Simulation summary

Task: estimate the r2SCAN result for NiPt (space group P2/m) (+2% [001] uniaxial strain).
Answer: net spin moment 0.57 μ_B/atom
Experimentally, unstrained Ni0.5Pt0.5 (alloy, Fm-3m) has a saturation moment per atom of 0.22 μB (average moment per atom).

Task: estimate the r2SCAN result for Pt₄NiCu₅ (space group P4/mmm) (+2% (001) biaxial strain, out-of-plane dimension fixed).
Answer: strain energy 13.57 meV atom⁻¹ and average in-plane stress (σxx + σyy)/2 (tensile > 0) 8.208 GPa

Task: estimate the r2SCAN result for BaPb₂Te₃ (space group P3̄m1).
Answer: direction-averaged hole mass mh (harmonic mean) 0.415 m0

Task: estimate the SCAN result for MgLaAlO4 (space group Aem2).
Answer: average electron effective mass 0.47 m0

Q: What does r2SCAN give for Mg3Cd2HgTe6 (space group Cm) (-3% uniaxial strain along [100])?
A: The average electron effective mass is 0.15 m0.

Task: estimate the r2SCAN+D3(BJ)-ATM result for C₁₈H₁₈Br₂N₂O₂ (space group P1̄).
Answer: direction-averaged hole mass mh (harmonic mean) 3.836 m0

Q: What does HSE06 give for HfZrMoTiO₈ (space group P222) (+1.6% [010] uniaxial strain)?
A: The calculated energy gap is 1.96 eV.

Task: estimate the r2SCAN result for CsAlTe2 (space group C2/c).
Answer: average electron effective mass 0.70 m0

Task: estimate the r2SCAN result for Ca₂PbCl₆ (space group P3̄1m) (P3̄1m-ordered, unlike-pair fraction 33%) (remark: doubtful: it includes the strain energy of another functional's geometry).
Answer: E_rel (reference: P3̄1m ordering, 67% unlike pairs) 3.844 meV atom⁻¹

Task: estimate the r2SCANh result for In₆AsP₅ (space group P31m) (+1.5% [112̄0]/[11̄00] shear strain).
Answer: calculated minimum vertical band gap 1.411 eV

Q: What does LDA give for ordered In₀.₇₅Ga₀.₂₅As₀.₇₅Sb₀.₂₅ (space group P4/mmm)?
A: The ΔEf is 0.00 eV/atom.

Q: What does MACE-MPA-0 (machine-learned potential) give for ordered MnHgSe₀.₅Te₁.₅ (space group Cm)?
A: The atomic volume is 33.5 A^3/atom.

Task: estimate the PET-OMat-S (machine-learned potential) result for Ti2Bi (space group I4/mmm) (at 4 GPa).
Answer: atomic volume 19.7 A^3/atom

Q: What does LDA give for BaPbMo₂O₈ (space group I4̄)?
A: The calculated minimum vertical band gap is 3.550 eV.

Task: estimate the r2SCAN+D3(BJ) result for Ta₂GaSe₂ (space group R3̄m) (-0.75% (0001) biaxial strain).
Answer: out-of-plane strain normal to (0001) 0.690 %

Q: What does LDA give for C₈H₂₁NO₄S (space group P1̄) (remark: doubtful: it includes the strain energy of another functional's geometry)?
A: The ΔEf is -0.53 eV/atom.